PBE+D3(BJ) predicts that 1T-SnSe2 (space group #164) has an a-axis lattice constant of 3.840 Å, a c of 6.007 Å, a crystallographic density Dx of 5.988 g/cm^3, an avg. NN distance rNN of 2.730 Å and an average bond length from Sn to its 6 closest atoms of 2.730 Å. In the lab, SnSe2 (P-3m1) shows a = 3.808, c = 6.129 Å (powder X-ray diffraction) and a density of 6.01 g/cm³ (trigonal).
PBE+D3(BJ) gives a neutral Li vacancy in Li3SbTe4 (space group P-43m) (32-atom cell, from the pure elements) (remark: doubtful: it includes the strain energy of another functional's geometry) a formation energy of 2.7 eV.